Simulation summary

GGA-PBE predicts that Ta3Mo3C4 in P3m1, #156 (+0.8% biaxial strain in the (0001) plane) has a unit cell dimension a of 3.142 Å, a lattice parameter c of 29.22 Å, a volumetric mass density of 11.68 g/cm3, an average nearest-neighbor distance of 2.168 Å, a shortest C–X distance (X in the first shell) of 2.071 Å and a largest C–ligand distance in the first coordination shell of 2.259 Å.
GGA-PBEsol gives TaWN2 in Cm, #8 a DOS near EF (about ±0.4 eV) of 0.403 states/eV per atom.
HSEsol predicts that La4SbP3 in Pm-3m (remark: doubtful: the step to a band edge, which was taken from another method's bands, may not hold here) has a calculated VBM–CBM gap of 0.0 eV.
PET-MAD-S 1.6 (machine-learned potential) predicts that YGe3 in Cmcm, #63 (-2% biaxial strain in the (001) plane) has a strain energy Es of 8.276 meV per atom and a mean in-plane stress (negative in compression) of -3.333 GPa.
In experiments on MgS (Fm-3m), the volume is 17.61 Å³/atom (diffraction). GGA-PBEsol predicts that MgS in F-43m has an atomic volume of 23 Å^3/atom.
GGA-PBE gives GaTiTaO6 in P42nm a lowest optical phonon frequency at Γ (imaginary shown as negative) of -37.19 1/cm, a mean clamped-ion dielectric constant of 6.100 and an isotropically averaged refractive index n(λ → ∞) of 2.470.
r²SCAN gives Ga4PAs3 in I-42m, #121 a volumetric mass density of 5.027 g/cm3, an average nearest-neighbor distance of 2.402 Å, a unit cell dimension a of 5.610 Å, a lattice parameter c of 11.22 Å and an average Ga-site bond length (4 nearest neighbors) of 2.430 Å.
MACE-MPA-0 (machine-learned potential) predicts that a sheet of GeS (+2% biaxial strain in its plane) (remark: without LO-TO splitting) has a highest phonon wavenumber at q = 0 (without LO–TO splitting) of 307 1/cm.